Calculated properties

OFR2 gives AlC₂V₄Zn [P6̄m2, No. 187] an electronic DOS in a window of about ±0.2 eV centered on the Fermi energy of 0.606 states/eV per atom. MACE-MPA-0 (machine-learned potential) gives Mg₄NiSc₅ [P4/mmm, No. 123] a G_VRH of 25.19 GPa, a VRH Young's modulus of 65.09 GPa, an elastic constant C11 of 101.8 GPa, an elastic constant C12 of 21.27 GPa, an elastic constant C13 of 45.49 GPa and an elastic constant C33 of 53.47 GPa. LDA predicts that NiSb₄Te₇ [P3̄m1, No. 164] has a V/N of 27.6 Å^3/atom. r²SCAN gives Ag₃Co₃Mo₂ [Amm2, No. 38] a net magnetic moment μ of 0.60 μB/atom. HSE gives AuO₃V [R3̄, No. 148] a calculated direct gap Eg,dir of 1.575 eV and a median photon energy of the optical transitions of 5.439 eV. r²SCAN gives Co₂Ge₆Ni₃Pt [Pm, No. 6] a ΔHf of -0.13 eV atom⁻¹. PET-OMat-S (machine-learned potential) gives AlPt₅ [P4/mmm, No. 123] a minimum optical phonon frequency ω_min at the Γ point (imaginary modes negative) of 50.60 1/cm. r²SCAN gives BiLaNa₂S₄ [P1̄, No. 2] an orientationally averaged effective hole mass (harmonic average) of 1.050 m_e. Stillinger-Weber (force field) predicts that Cd₂HgS₂Te [Cm, No. 8] (at 2 GPa) has a V/N of 26.7 Å^3/atom. PET-MAD-S 1.6 (machine-learned potential) predicts that AsCaCuF [P4/nmm, No. 129] has an elastic constant C44 of 42.66 GPa, a Poisson's ratio (Hill) of 0.310, a polycrystalline longitudinal elastic wave velocity vl of 4.759 km s⁻¹, a polycrystalline transverse sound velocity of 2.498 km s⁻¹ and a Debye temperature (elastic) of 327.6 K. HSE12s gives Ga₂In [I4/mmm, No. 139] (+2% (001) biaxial strain) an electronic DOS in a window of about ±0.2 eV centered on the Fermi energy of 0.388 states/eV per atom and a mean magnitude of the group velocity on the Fermi surface of 14.35 10⁵ m/s. SCAN+rVV10 gives Co₂Se [Cmcm, No. 63] (lattice parameters set to Co₂Te values) a net magnetic moment μ of 1.08 μB/atom. HSE predicts that ScInGa2Se6 [Imm2] has a calculated bandgap of 0.24 eV. rVV10 predicts that carbon disulfide [P4₂/mnm, No. 136] (remark: doubtful) has an orientationally averaged effective hole mass (harmonic average) of 1.052 m_e. LDA predicts that NaScTe₂ [P6₃/mmc, No. 194] has a V/N of 27.5 Å^3/atom. GGA-PBEsol gives Cl₆InKTiTl [R3, No. 146] (+2% (112̄0) biaxial strain) an electronic DOS in a window of about ±0.2 eV centered on the Fermi energy of 0.730 states/eV per atom, a spin polarization near the Fermi level of 100 %, a highest spin magnetic moment among all atomic sites of 0.828 μ_B, an E_strain of 1.327 meV atom⁻¹ and a direction-averaged in-plane stress σip (positive for tension) of 0.350 GPa. RPA@r²SCAN predicts that cobalt monogermanide [P6₃/mmc, No. 194] (starting from the wurtzite structure) has a ΔHf of 0.42 eV atom⁻¹. HSE predicts that CsRbAg6Te4 [C2/m] (-1.6% uniaxial strain along [001]) has a calculated bandgap of 2.67 eV. r²SCAN gives NbPt₃ [I4/mmm, No. 139] (+2.4% (001) biaxial strain) (remark: doubtful: the average over energy may be far from the value at the Fermi level itself, and can even change the other way) an electronic DOS in a window of about ±0.2 eV centered on the Fermi energy of 0.442 states/eV per atom. GGA-PBEsol predicts that Hf4Pt4AlInSb2 [I-4] has a photon energy at which the absorption coefficient reaches 10 μm⁻¹ of 1.772 eV, a reflectance at 589 nm of 51.10 %, a refractive index at 589 nm of 5.673, a 589 nm extinction coefficient of 1.372, a refractive index at 193 nm of 2.012 and a 193 nm extinction coefficient of 2.708. HSE06+D3 predicts that ClScSe [Pmmn, No. 59] has a length of lattice vector a of 3.749 Å, a lattice constant b of 5.354 Å, a unit-cell edge length c of 7.581 Å, a crystallographic density Dx of 3.478 g/cm³ and a mean NN distance of 2.565 Å. GGA-PBEsol predicts that Sr2FePtO6 [R-3] (remark: doubtful) has a ΔHf of -1.81 eV atom⁻¹. GGA-PBEsol gives InMg₂Ru [P6₃/mmc, No. 194] a ΔHf of -0.04 eV atom⁻¹. PET-MAD-S 1.6+D3(BJ) (machine-learned potential) predicts that Cs2SnCl4I2 [I4/mmm] has a bulk elastic modulus of 14 GPa. PET-OMAD-S (machine-learned potential) gives InAl3PBi3 [Pmm2] (remark: without LO-TO splitting) an ω_max(Γ) of 366 1/cm. rMS-RPBEl predicts that InMgSb [R3m, No. 160] (-2.4% (0001) biaxial strain) has an electronic DOS in a window of about ±0.2 eV centered on the Fermi energy of 0.331 states/eV per atom. EAM (force field) predicts that Au₈Ni [I4/mmm, No. 139] (ε_[100] = +1%, uniaxial) has an E_strain of 0.448 meV atom⁻¹ and a tension-positive uniaxial stress of 0.857 GPa. DD-PBE0 predicts that Sr4TaNbN2O6 [Amm2] has a calculated bandgap of 1.97 eV. GAM gives Ta₂Te₈VW [P3m1, No. 156] (remark: doubtful) a net magnetic moment μ of 0.09 μB/atom. LDA predicts that BaFeRhO6 [P312] (at 1.5 GPa) has a net magnetic moment μ of 0.13 μB/atom. HSE12s predicts that Ba₂O₅W [Pnma, No. 62] (+1.5% (001) biaxial strain) has a calculated bandgap of 4.46 eV. Measurements on unstrained Ba2O5W (Pnma) find a band gap of 3.9 eV (powder, UV-vis diffuse reflectance). r²SCAN predicts that AuAgBr6 [P312] has a calculated bandgap of 0.00 eV.